| Formula | Symmetry | Case | Theory | Result | expt. |
|---|---|---|---|---|---|
| Hf5N8Nb3 | P2/m, monoclinic | -0.5% uniaxial deformation along [100] | PBE | unit cell dimension a 6.395 Å; cell length b 4.487 Å; lattice constant c 7.082 Å; ρ 11.73 g/cm^3; average nearest-neighbor distance 2.213 Å; min. N–1NN distance 2.182 Å | - |
| Ba2InNbO6 | P4/mmm, tetragonal | external pressure of 1.5 GPa | r²SCAN | unit cell dimension a 4.131 Å; lattice constant c 8.398 Å; ρ 6.701 g/cm^3; average nearest-neighbor distance 2.179 Å; min. Ba–1NN distance 2.841 Å; first-shell Ba bond distance (max.) 3.054 Å | - |
| In2Se4Zn | Aem2, orthorhombic | +1.2% isotropic strain within the (001) plane | PBEsol | unit cell dimension a 8.131 Å; cell length b 8.139 Å; lattice constant c 11.34 Å; ρ 5.409 g/cm^3; average nearest-neighbor distance 2.524 Å; min. Se–1NN distance 2.452 Å | unstrained In2Se4Zn (defect chalcopyrite, I-4): density 5.44 g/cm³ |
| Ba2O3Pd | Immm, orthorhombic | -1.5% isotropic strain within the (001) plane | r²SCAN | unit cell dimension a 3.786 Å; cell length b 4.043 Å; lattice constant c 13.44 Å; ρ 6.928 g/cm^3; average nearest-neighbor distance 2.262 Å; min. Pd–1NN distance 2.021 Å | Ba2O3Pd (Immm): a = 3.836, b = 4.08, c = 13.335 Å (powder X-ray diffraction, on the paper's own axes) |
| AuCoSi4 | R-3m, rhombohedral | +1.6% isotropic strain within the (10-10) plane | PBE | unit cell dimension a 3.884 Å; lattice constant c 21.19 Å; ρ 6.529 g/cm^3; average nearest-neighbor distance 2.364 Å; min. Co–1NN distance 2.298 Å; first-shell Co bond distance (max.) 2.387 Å | - |
| HfRe2Si2Zr | Amm2, orthorhombic | -2.25% uniaxial deformation along [100] | PBE | unit cell dimension a 6.682 Å; cell length b 12.16 Å; lattice constant c 7.023 Å; ρ 12.19 g/cm^3; average nearest-neighbor distance 2.586 Å; min. Zr–1NN distance 2.712 Å | - |
| IrO2 | P42/mnm, tetragonal | +1.5% isotropic strain within the (110) plane | PBE | unit cell dimension a 4.546 Å; lattice constant c 3.228 Å; ρ 11.17 g/cm^3; average nearest-neighbor distance 1.989 Å; min. O–1NN distance 1.968 Å; first-shell O bond distance (max.) 2.036 Å | unstrained IrO2 (tetragonal, P42/mnm): a = 4.498, c = 3.154 Å, density 11.72 g/cm³ |
| ordered Hf0.5Ti0.5Ge | Amm2, orthorhombic | - | LDA | unit cell dimension a 7.420 Å; cell length b 3.759 Å; lattice constant c 4.718 Å; ρ 9.378 g/cm^3; average nearest-neighbor distance 2.614 Å | - |
| Al7Ni | Cmmm, orthorhombic | - | PBE | unit cell dimension a 7.670 Å; cell length b 11.62 Å; lattice constant c 2.780 Å; ρ 3.320 g/cm^3; average nearest-neighbor distance 2.631 Å; min. Al–1NN distance 2.583 Å | - |
| InGaAl2N4 | P3m1 | - | PBE | unit cell dimension a 3.254 Å; lattice constant c 10.64 Å; ρ 5.010 g/cm^3; average nearest-neighbor distance 1.946 Å | - |
| MnRuGe2Si2 | Cmce | - | PBE | unit cell dimension a 10.38 Å; cell length b 8.164 Å; lattice constant c 8.394 Å | - |
| Mo7Ti | P2/m, monoclinic | - | r²SCAN | unit cell dimension a 2.746 Å; cell length b 8.894 Å; lattice constant c 5.215 Å; ρ 9.527 g/cm^3; average nearest-neighbor distance 2.715 Å; conventional-cell β 100.0 ° | - |
| FeCoB2 | Pmn21 | - | PBEsol | unit cell dimension a 2.985 Å; cell length b 5.215 Å; lattice constant c 3.924 Å; ρ 7.415 g/cm^3; average nearest-neighbor distance 1.952 Å | - |
| IrNiSi4 | R-3m, rhombohedral | external pressure of 2 GPa | PBEsol | unit cell dimension a 3.903 Å; lattice constant c 19.15 Å; ρ 7.165 g/cm^3; average nearest-neighbor distance 2.353 Å | - |
| Bi4O12Ti3 | C2/m, monoclinic | external pressure of 8 GPa | PBE | unit cell dimension a 5.423 Å; cell length b 5.366 Å; lattice constant c 16.32 Å; ρ 8.285 g/cm^3; average nearest-neighbor distance 1.997 Å; min. O–1NN distance 1.764 Å | Bi4O12Ti3 (orthorhombic, Aea2) at ambient pressure: density 7.85 g/cm³ |
| O5Ta2 | Pmmn, orthorhombic | +2.25% isotropic strain within the (010) plane | PBE | unit cell dimension a 3.957 Å; cell length b 12.89 Å; lattice constant c 3.993 Å; ρ 7.205 g/cm^3; average nearest-neighbor distance 1.908 Å; min. Ta–1NN distance 1.840 Å | unstrained O5Ta2 (phase not stated): density 8.2 g/cm³ (printed as specific gravity) |
| BrClLi6O2 | P4/mmm, tetragonal | -1% isotropic strain within the (001) plane | r²SCAN | unit cell dimension a 3.863 Å; lattice constant c 7.863 Å; ρ 2.675 g/cm^3; average nearest-neighbor distance 2.096 Å; min. Li–1NN distance 1.925 Å; first-shell Li bond distance (max.) 2.006 Å | - |
| MgO3Zr | Cm, monoclinic | - | r²SCAN | unit cell dimension a 15.07 Å; cell length b 3.211 Å; lattice constant c 7.703 Å; ρ 4.504 g/cm^3; average nearest-neighbor distance 2.018 Å; conventional-cell β 104.0 ° | - |
| MoSi2Ti | P21/m, monoclinic | -1.2% uniaxial deformation along [001] | PBEsol | unit cell dimension a 4.843 Å; cell length b 4.002 Å; lattice constant c 5.829 Å; ρ 5.880 g/cm^3; average nearest-neighbor distance 2.507 Å; min. Mo–1NN distance 2.519 Å | - |
| ordered Hf0.5Ti0.5N | P4/mmm, tetragonal | -0.8% uniaxial deformation along [110] | PBEsol | unit cell dimension a 3.083 Å; lattice constant c 4.371 Å; ρ 10.17 g/cm^3; average nearest-neighbor distance 2.170 Å; min. N–1NN distance 2.170 Å; first-shell N bond distance (max.) 2.190 Å | - |
| Hf2TiC3 | P2/m | -1.2% biaxial strain in the (001) plane | PBEsol | unit cell dimension a 5.461 Å; cell length b 3.157 Å; lattice constant c 7.871 Å; ρ 10.79 g/cm^3; average nearest-neighbor distance 2.224 Å; min. C–1NN distance 2.204 Å | - |
| Mn2Fe2Ta2O9 | P-3c1 | - | PBE+U | unit cell dimension a 5.364 Å; lattice constant c 14.29 Å | - |
| O7Pb3V2 | Ccce, orthorhombic | - | PBE+U | unit cell dimension a 5.632 Å; cell length b 21.34 Å; lattice constant c 5.632 Å | - |
| AlBaGe | P-6m2, hexagonal | - | PBEsol | unit cell dimension a 4.335 Å; lattice constant c 5.066 Å; ρ 4.772 g/cm^3; average nearest-neighbor distance 2.855 Å | a = 4.351, c = 5.14 Å (experimental lattice constant quoted from Evans et al.) |